At the HSE06 level, Cs2SiF6 (Fm-3m, No. 225) (biaxial ε∥ = -1%, (111) plane) shows an a-axis length of 8.978 Å, a density of 3.745 g cm⁻³, a ⟨dNN⟩ of 2.032 Å, a minimum distance from Si to its nearest neighbors of 1.697 Å, a maximum first-shell bond length around silicon of 1.697 Å and an εzz (z normal to the (111) plane) of 0.980 %. Experimentally, unstrained Cs2SiF6 (Fm-3m) has a = 8.89 Å.